Calculated properties

Calculations on LiMg2La (Fm-3m, #225) with SevenNet-0 (machine-learned potential) yield a mean atomic volume of 26.9 Å³/atom.

With PBEsol, we obtain for Na6AsPS8 (Pm, #6) (+2% strain applied along the [001] axis) a mean atomic volume of 26.3 Å³/atom.

With r²SCAN-L, we obtain for MoIr3Pt4 (I4/mmm, #139) a mean atomic volume of 15.2 Å³/atom.

With r2SCAN, we obtain for LaMnSiN (P4/nmm) (-2.4% uniaxial strain along [001]) (remark: doubtful) a mean atomic volume of 15.8 Å³/atom.

Calculations on Lu5Se4P (I4/mmm) with r²SCAN+D3(BJ) yield a mean atomic volume of 21.6 Å³/atom.

Calculations on fcc Ar (at 3 GPa) with LDA (remark: doubtful: the pseudopotential, basis or grid may have caused an error) yield a mean atomic volume of 24.0 Å³/atom.

With PBEsol, we obtain for InAl6P6Sb (R3m, #160) a mean atomic volume of 22.2 Å³/atom.

Calculations on Ni2CuIn5 (Imm2, #44) (at 12 GPa) with r2SCAN yield a mean atomic volume of 17.2 Å³/atom.

With r2SCAN, we obtain for Al4NP2As (Pm, #6) a mean atomic volume of 17.9 Å³/atom.

With MACE-MPA-0 (machine-learned potential), we obtain for MnNi4 (I4/m, #87) a mean atomic volume of 11.3 Å³/atom.

Calculations on AgCuGa2Te3Se (P1, #1) (P1 chemical order, 50% hetero-pairs) with PBEsol yield a mean atomic volume of 27.1 Å³/atom.

With r2SCAN, we obtain for Pb2HfNbO6 (I4mm, #107) a mean atomic volume of 13.9 Å³/atom.

Calculations on GaAl4P4As (R3m, #160) with PBEsol yield a mean atomic volume of 20.9 Å³/atom.

With r2SCAN, we obtain for Li2SnF6 (P321, #150) a mean atomic volume of 11.3 Å³/atom.

With PET-OMat-S (machine-learned potential), we obtain for AlTi2BiO6 (I4mm, #107) a mean atomic volume of 13.5 Å³/atom.

Calculations on La3Li3Sb4 (I-43d) with r2SCAN yield a mean atomic volume of 25.5 Å³/atom.

With PET-OMAD-S (machine-learned potential), we obtain for Hf3Ge2 (P4/mbm) a mean atomic volume of 18.4 Å³/atom.

Calculations on W3Mo2 (Fmmm, #69) with MS2 yield a mean atomic volume of 15.7 Å³/atom.

With r2SCAN, we obtain for Ga3AlPAs3 (P3m1, #156) (+2% (10-10) biaxial strain) a mean atomic volume of 22.8 Å³/atom.

With HSE06, we obtain for Au3AgIn3Sb2 (I-4m2) (-1% biaxial strain in the (110) plane) a mean atomic volume of 24.0 Å³/atom.

Calculations on Ta4Sb2AsP (P-3m1, #164) with SevenNet-0 (machine-learned potential) yield a mean atomic volume of 19.2 Å³/atom.

With HSE06, we obtain for Mg6NiGa2 (P-62m, #189) a mean atomic volume of 18.9 Å³/atom.

Calculations on TiV4Cr (F-43m, #216) with PET-OMat-S (machine-learned potential) yield a mean atomic volume of 14.0 Å³/atom.

With PBEsol, we obtain for WC (P4/nmm, #129) a mean atomic volume of 10.3 Å³/atom. As measured, WC (P-6m2) has a volume of 10.32 Å³/atom (diffraction).

With r2SCAN, we obtain for V4CrMn (P4/mmm, #123) a mean atomic volume of 12.3 Å³/atom.

Calculations on VPt3 (Pm-3m) (+3% biaxial strain in the (001) plane) with r2SCAN yield a mean atomic volume of 15.3 Å³/atom. In the lab, unstrained VPt3 (Pm-3m) shows a volume of 14.59 Å³/atom (diffraction).

With HSE06, we obtain for BaAgPO4 (P-42c, #112) a mean atomic volume of 19.9 Å³/atom.

Calculations on MgZn2Cl6 (C2/m, #12) (-2.25% (001) biaxial strain) with r²SCAN+rVV10 yield a mean atomic volume of 20.9 Å³/atom.

Calculations on Cd5OTe4 (I-4m2, #119) (-1.2% strain applied along the [001] axis) with SevenNet-0+D3(BJ) (machine-learned potential) (remark: doubtful: it relaxed to a cell whose proportions differ from the given one's by over 8%) yield a mean atomic volume of 30.0 Å³/atom.

Calculations on C5H10N2Te2 (C2/c, #15) (at 2 GPa) with rVV10 yield a mean atomic volume of 9.7 Å³/atom.

With PET-OMAD-S (machine-learned potential), we obtain for HfZr2Pt4Sb4 (I-42m, #121) a mean atomic volume of 22.7 Å³/atom.

With rev-vdW-DF2, we obtain for Sc3Pd2In4 (P-6, #174) a mean atomic volume of 20.6 Å³/atom.